Computed values

[PET-OMat-S+D3(BJ) (machine-learned potential)] Sn2GeC3N8 (Pm): volume = 10.0 Å³ per atom
[DFT-PBEsol] NiPd2IrGe2 (001) surface (P-4m2), 19.3 Å thick film (remark: doubtful: it includes the strain energy of another functional's geometry): surface energy = 1.40 J/m²
[DFT-PBEsol] ordered In0.5Ga0.5AlO3 (R3), neutral Li interstitial defect, supercell of 40 atoms: calculated widest gap near the Fermi level = 2.917 eV, calculated gap between filled and empty levels = 0.000 eV
[DFT-r2SCAN] WGeSi (I4mm), Sn on the Ge site, site fraction 1/9: density of states within about 0.4 eV of the Fermi level = 0.153 states/eV per atom
[DFT-PBE] cubic BaCl2 (Fm-3m), neutral Cl self-interstitial, supercell of 24 atoms: net spin moment of the cell = 1 μB, largest spin moment on one atom = 0.219 μB
[DFT-HSE06] TiSnO4 (P63mc) (remark: doubtful: it includes the strain energy of another functional's geometry): energy of mixing from TiO2 and SnO2 in the P63/mmc structure = -30.19 meV/atom
[PBE+D3(BJ)] ordered Cd0.5Zn0.5O (11-20) surface (R3m), 5.1 Å thick film: electron affinity = 4.64 eV
[PBE+D3(BJ)] ordered Hf0.5Zr0.5Se2 (P2/m): shear modulus (Hill average) = 27.12 GPa, Young's modulus (Hill average) = 65.40 GPa, energy of mixing from HfSe2 and ZrSe2 in the P-3m1 structure = 0.796 meV/atom, Poisson's ratio (Hill average) = 0.205
[DFT-PBEsol] ZnSiN2 (P3m1) (remark: doubtful): formation energy = -0.56 eV per atom
[DFT (LDA)] In (001) surface (I-43d), 3.9 Å thick film: work function = 4.47 eV [experiment: In (phase not stated): work function = 4.12 eV (polycrystal or average over low-index faces)]
[DFT-PBE] PdHfSi (001) surface (Pnma), 11.4 Å thick film: mean distance to the nearest neighbour = 2.579 Å, distance between the film's outermost nuclei = 9.987 Å, shortest distance between two atoms = 2.472 Å
[DFT (LDA)] ordered Ga0.5Al0.5 (Aem2) (remark: doubtful): mean Fermi velocity = 7.017 10⁵ m/s
[rSCAN] CaWO4 (I41/a), Mo substituting for W, 1 in 4 (remark: doubtful: it includes the strain energy of another functional's geometry): substitution energy = 0.35 eV
[HSE06@PBE] rhombohedral WS2, freestanding sheet, 2 ML (remark: doubtful): ionization potential = 5.41 eV [experiment: WS2 (R3m): ionisation energy = 5.74 eV (film, 1 layer)]
[DFT-PBEsol] hcp Pb: volume = 29.8 Å³ per atom [experiment: volume = 29.31 Å³/atom (diffraction)]
[DFT-PBEsol] GeSi2 (C2/m), neutral Ge vacancy, supercell of 36 atoms: mean outward shift of the defect site's first shell of neighbours = -0.239 Å, largest shift of a host atom = 0.292 Å